First-principles data

CoAgB2 in Amm2 by DFT-PBE → atomic volume 10 Å3/atom
β-quartz SiO2 by DFT-PBE → atomic volume 14 Å3/atom; vs measured: volume 13.23 Å³/atom (diffraction)
CsCl-type MgAg, pressure: 8 GPa by PET-OMAD-S (machine-learned potential) → atomic volume 16 Å3/atom; vs measured: MgAg (Pm-3m) at ambient pressure: volume 17.64 Å³/atom (diffraction)
ScGa2AlO6 in R3, R3 order with 23% unlike pairs by SevenNet-l3i5 (machine-learned potential) → atomic volume 10 Å3/atom
ilmenite-type CoTiO3 by PBE+U → atomic volume 11 Å3/atom; vs measured: volume 10.27 Å³/atom (diffraction)
beta-MoSi2 in P6222 by PET-OMAD-S (machine-learned potential) → atomic volume 13 Å3/atom; vs measured: MoSi2 (I4/mmm): volume 13.42 Å³/atom (diffraction)
NdPd2Si2 in I4/mmm, #139, +1.6% (001) biaxial strain by SevenNet-0 (machine-learned potential) → atomic volume 18 Å3/atom
ordered TiSi0.5Ge0.5 in Pmmm, #47 by DFT-PBEsol → atomic volume 15 Å3/atom
Au2CuSn3 in R-3c, #167 by SevenNet-0 (machine-learned potential) → atomic volume 22 Å3/atom
CdHgZnSe3 in Imm2, #44 by SevenNet-l3i5 (machine-learned potential) → atomic volume 28 Å3/atom
CdZnTe2 in P3m1 by DFT-PBEsol → atomic volume 31 Å3/atom
TaWS2Se2 in P3m1, #156 by PBE+D3(BJ) → atomic volume 19 Å3/atom